crystal  symmetry  case  observed  method  cell volume per atom [Å3/atom]
TiNi2Al5  I4/mmm  -  -  SG4  13.6
orthorhombic Ag<sub>3</sub>Ni<sub>5</sub>  #65  -  -  SevenNet-0 (machine-learned potential)  13.4
In2Al5P3As4  R3m  -  -  PET-OMat-S (machine-learned potential)  23.9
orthorhombic Hf<sub>3</sub>NiP  #63  -  -  r2SCAN meta-GGA  18.5
orthorhombic As<sub>2</sub>B<sub>3</sub>In<sub>3</sub>N<sub>4</sub>  #38  -  -  r2SCAN+D3(BJ)  16.5
orthorhombic Co<sub>6</sub>NiTi<sub>5</sub>  #71  at 3 GPa  -  DFT (PBEsol)  11.9
In3Se4  R-3m  at 2 GPa  -  HSE06+D3(BJ)  23.2
cubic CoIrSnV  #216  -  -  DFT (PBEsol)  14.4
sperrylite (platinum diarsenide)  -  -  volume = 17.70 Å³/atom (diffraction)  BLYP  19.9
orthorhombic Cu<sub>3</sub>GeS<sub>4</sub>  #31  -  Cu3GeS4 (C2/c): volume = 28.57 Å³/atom (296 K, diffraction)  r2SCAN meta-GGA  18.0
trigonal MnO<sub>6</sub>SSr  #149  -  -  MACE-MPA-0+D3(BJ) (machine-learned potential)  12.0
tetragonal AgAs<sub>2</sub>CuN<sub>4</sub>  #82  -  -  r2SCAN meta-GGA  12.0